NdRuSi2 (P21/m): calculated and measured properties

Volume. Calculations give 18.65 Å³/atom with PBE and 18.48 Å³/atom with r²SCAN. Measurements give 18.17 Å³/atom (diffraction).